Calculated properties

crystal, method, result, measured
beta-Bi₂Mo₂O₉, DFT-PBE, formation enthalpy -1.7 eV per atom, -
B1 CeS, "MACE-MPA-0 (a learned potential that was trained on PBE), at its own relaxed structure and not DFT's", volume per atom 23 Å³ per atom, volume 24.11 Å³/atom (diffraction)